Computed values

[r2SCAN+SOC] delafossite copper indium oxide (space group R-3m), erbium substitutional on indium, substituted fraction x = 1/7 (remark: doubtful): calculated widest band gap in the vicinity of the Fermi level = 0.976 eV, calculated HOMO-LUMO energy gap ΔEHL = 0.976 eV
[vdW-DF-cx] ordered Si₀.₅Ge₀.₄Sn₀.₁ (space group C2), antimony substitutional on tin, 25% Sb doping (remark: doubtful: the k-mesh, or the interpolation on it, may be too coarse): calculated widest band gap in the vicinity of the Fermi level = 0.351 eV
[DD-r2SCANH] Na₂HgBr₄ (space group Cmmm): calculated widest band gap in the vicinity of the Fermi level = 4.279 eV, calculated HOMO-LUMO energy gap ΔEHL = 4.279 eV
[HSE06] stannite Cu₂HgGeS₄ (space group I-42m), silicon substitutional on copper, 10% Si doping (remark: doubtful): calculated widest band gap in the vicinity of the Fermi level = 0.583 eV; vs expt.: undoped Cu2HgGeS4 (high-temperature orthorhombic, Pmn21): band gap 1.6 eV
[HISS] arsenic trioxide, sheet: calculated widest band gap in the vicinity of the Fermi level = 5.655 eV, calculated HOMO-LUMO energy gap ΔEHL = 5.655 eV
[TASK] SrH12O6Cl2 (space group P321), Te substituting for Cl, 1 in 4: calculated widest band gap in the vicinity of the Fermi level = 4.312 eV, calculated HOMO-LUMO energy gap ΔEHL = 1.600 eV
[BEEF-vdW] MgZnGa₄O₈ (space group C2/m): calculated widest band gap in the vicinity of the Fermi level = 1.907 eV, calculated HOMO-LUMO energy gap ΔEHL = 1.907 eV; vs expt.: Zn0.5Mg0.5Ga2O4 (alloy, spinel, Fd-3m): optical gap 4.75 eV (single crystal, pseudo-direct, optical absorption)
[HSE06] InGa₂Al₅N₈ (space group Pmm2), neutral gallium-on-aluminum antisite (site 4 of 4), 32 atoms/cell: calculated widest band gap in the vicinity of the Fermi level = 3.197 eV, calculated HOMO-LUMO energy gap ΔEHL = 3.197 eV
[PBEsol] Li₂MgI₄ (space group Cmmm), selenium substitutional on iodine (5-fold site), substituted fraction x = 1/16: calculated widest band gap in the vicinity of the Fermi level = 3.041 eV, calculated HOMO-LUMO energy gap ΔEHL = 0.000 eV
[HSE06] ordered In₀.₄Ga₀.₆P (space group C2), cadmium substitutional on gallium (site 2 of 2), 11.1% Cd doping: calculated widest band gap in the vicinity of the Fermi level = 1.896 eV, calculated HOMO-LUMO energy gap ΔEHL = 0.000 eV; vs expt.: In0.4Ga0.6P (alloy, F-43m): band gap 1.85 eV (approximate; 30-35 nm film made by In ion implantation of GaP(111) and annealing)
[HSE06] Al₄B₂As₃Sb₃ (space group Cm): calculated widest band gap in the vicinity of the Fermi level = 0.937 eV, calculated HOMO-LUMO energy gap ΔEHL = 0.937 eV
[r2SCAN50] ZnSb₂Te (space group R3m) (remark: doubtful): calculated widest band gap in the vicinity of the Fermi level = 1.774 eV, calculated HOMO-LUMO energy gap ΔEHL = 1.774 eV
[HSE06+D3(BJ)] HgO (space group P3221): calculated widest band gap in the vicinity of the Fermi level = 2.687 eV, calculated HOMO-LUMO energy gap ΔEHL = 2.687 eV; vs expt.: HgO (Pnma): band gap 1.9 eV (powder)
[evGW0@r2SCAN] Ca2Al2O5 (space group Ima2), Se substituting for O (site 3 of 3), 1 in 20: calculated widest band gap in the vicinity of the Fermi level = 5.935 eV, calculated HOMO-LUMO energy gap ΔEHL = 5.935 eV
[PBEsol] In2Si2O7 (space group Fd-3m), Te substituting for In, 1 in 8: calculated widest band gap in the vicinity of the Fermi level = 2.276 eV, calculated HOMO-LUMO energy gap ΔEHL = 0.000 eV
[PBEsol] Ba₂Mn₂As₂O (space group C2/m): calculated widest band gap in the vicinity of the Fermi level = 0.622 eV, calculated HOMO-LUMO energy gap ΔEHL = 0.622 eV